Simulation summary

| crystal | symmetry | case | measured | functional | remark | result |
|---|---|---|---|---|---|---|
| Ca1 O2 Sr1 | R-3m, no. 166 | - | - | CHGNet 0.3.0 (machine-learned potential) | without LO-TO splitting | highest-frequency Γ mode without LO–TO splitting 417 cm⁻¹ |
| L12 LaPd3 | - | - | - | GGA-PBEsol | - | average electron speed at the Fermi level 7.402 10⁵ m/s; arithmetic mean of the Voigt and Reuss shear moduli 53.56 GPa; Hill-averaged Young's modulus 141.4 GPa; elastic stiffness coefficient c11 193.5 GPa; elastic stiffness coefficient c12 100.1 GPa; elastic stiffness coefficient c44 58.68 GPa |
| AgCu3O2 | R-3m | at 16 GPa | - | GGA-PBEsol | doubtful | average electronic part of the relative permittivity 11.11; zero-frequency electronic refractive index (directional average) 3.333 |
| LaYO3 | P3m1 | -3.6% biaxial strain in the (0001) plane, other dimensions held | - | HSE06@PBE | - | theoretical band-gap energy 6.00 eV |
| spinel nickel germanate | - | spins ferromagnetic | - | GGA-PBEsol | - | magnetic moment per atom 0.57 μB/atom |
| auricupride (AuCu3) | - | - | bulk modulus = 152 GPa | PET-OMat-S (machine-learned potential) | - | bulk elastic modulus 141 GPa |
| HfPtS4 | P2/m | -3.6% biaxial strain in the (100) plane, other dimensions held | - | revPBE | - | theoretical band-gap energy 0.48 eV |
| B1 C2 Li2 | I4/mmm, no. 139 | - | - | GGA-PBEsol | without LO-TO splitting | highest-frequency Γ mode without LO–TO splitting 1522 cm⁻¹ |
| Al4 S1 Se2 Te1 | Cm, no. 8 | - | - | GGA-PBE | - | E_f -0.41 eV/atom |
| Co4NiGe | P-6m2 | at 2.5 GPa | - | GGA-PBEsol | - | N(E) within ~0.2 eV of EF 1.313 states/eV per atom; electron spin polarization in an energy window around EF -60.37 %; maximum atom-resolved spin moment 1.474 μ_B |
| Hf1 Mn1 O3 | R-3, no. 148 | - | - | PBE+U | - | theoretical band-gap energy 3.71 eV |
| YSc2InN4 | I-4m2 | - | - | GGA-PBEsol | - | volume 12.3 Å³/atom |
| stannite-type copper manganese tin sulfide | - | +1.5% biaxial strain in the (001) plane, other dimensions held | unstrained Cu2MnSnS4 (stannite, I-42m): band gap = 1.59 eV (direct) | GGA-PBEsol | - | theoretical band-gap energy 0.00 eV |
| alpha-Si3N4 | P31c | - | bulk modulus = 228.5 GPa (powder, 295 K, X-ray diffraction under static compression to 48 GPa) | PET-OMAD-S (machine-learned potential) | - | bulk elastic modulus 218 GPa |
| Al2 Ga1 In1 Sb4 | P1, no. 1 | P1 order with 58% unlike pairs | - | GGA-PBEsol | doubtful: the gap is so narrow that the bands may be inverted | harmonic average of the effective mass of holes over crystal directions 0.055 m_e |
| In2 N7 Sc5 | C2/m, no. 12 | C2/m order with 38% unlike pairs | - | RPBE | - | electron effective mass 0.48 m_e |
| RuCoNi | I4mm | - | - | GGA-PBE | - | magnetic moment per atom 0.42 μB/atom |
| Na1 Pb1 | P4/mmm, no. 123 | - | - | PW91 | - | theoretical band-gap energy 0.00 eV |
| Cd3 Pb3 S5 Se1 | P3m1, no. 156 | - | - | r²SCAN | - | theoretical direct gap Eg,dir 1.150 eV |
| Al3 C5 Nb3 | P6_3/mmc, no. 194 | on the lattice of Hf3Al3C5 | - | GGA-PBEsol | - | average nearest-neighbor distance 2.119 Å; avg. NN distance at the Nb site (6 neighbors) 2.329 Å |
| Bi1 In3 Se3 Te3 | - | sheet | - | r²SCAN | doubtful | harmonic average of the effective mass of holes over crystal directions 0.393 m_e |
| Ga1 Ge2 Sb1 Te5 | P3m1, no. 156 | +0.5% biaxial strain in the (0001) plane | - | rev-vdW-DF2 | - | volume 28.4 Å³/atom |
| cubic barium titanate | - | - | Young's modulus = 120 GPa (cubic, ceramic, above Tc); BaTiO3 (P4mm): Poisson's ratio = 0.3 (ceramic, approximate value), longitudinal speed of sound = 5.47 km/s (ceramic, poled, along poling axis); BaTiO3 (tetragonal, P4mm): shear modulus = 67 GPa (polycrystal, 293 K, isotropic average from single-crystal data) | GGA-PBEsol | - | arithmetic mean of the Voigt and Reuss shear moduli 116.3 GPa; Hill-averaged Young's modulus 287.0 GPa; relative energy vs. the Amm2 polymorph 4.93 meV per atom; Hill-averaged Poisson ratio 0.234; isotropic aggregate VP 7.383 km s⁻¹ |
| B1 lithium chloride | - | - | band gap = 9.4 eV (NaCl structure) | GW (G0W0@PBE) | - | theoretical direct gap Eg,dir 8.782 eV |
| As1 B4 N3 | Pmm2, no. 25 | - | - | r²SCAN | - | theoretical band-gap energy 0.48 eV |
| Ba2 O6 Sn1 Ti1 | P4/mmm, no. 123 | +1.5% uniaxial strain along [110] | - | r²SCAN | doubtful | electron effective mass 0.74 m_e |
| W3GeSi5 | Fmm2 | +4.5% biaxial strain in the (001) plane | - | GGA-PBEsol | doubtful: the average over energy may be far from the value at the Fermi level itself, and can even change the other way | N(E) within ~0.2 eV of EF 0.109 states/eV per atom |
| Al2 La1 O6 Sc1 | Fm-3m, no. 225 | - | - | SevenNet-l3i5 (machine-learned potential) | - | arithmetic mean of the Voigt and Reuss shear moduli 114.0 GPa; Hill-averaged Young's modulus 288.5 GPa; elastic stiffness coefficient c11 325.5 GPa; elastic stiffness coefficient c12 144.9 GPa; elastic stiffness coefficient c44 133.2 GPa; Hill-averaged Poisson ratio 0.266 |
| Ge7 Si2 Sn1 | R3m, no. 160 | +1% biaxial strain in the (0001) plane | - | GGA-PBE | - | volume 24.6 Å³/atom |
| I4 Mg1 Zn1 | P2/m, no. 10 | - | - | MACE-MPA-0+D3(BJ) (machine-learned potential) | - | lowest zone-center optical phonon frequency (negative if imaginary) 43.43 cm⁻¹ |
| Hf1 O8 Si3 | C2, no. 5 | - | - | HSE06 | - | theoretical direct gap Eg,dir 6.886 eV |
| Mg2PdZn | P4/mmm | +0.5% uniaxial strain along [001] | - | GGA-PBE | - | N(E) within ~0.2 eV of EF 0.314 states/eV per atom; E_strain 0.099 meV per atom; stress along the uniaxial loading direction (positive for tension) 0.299 GPa |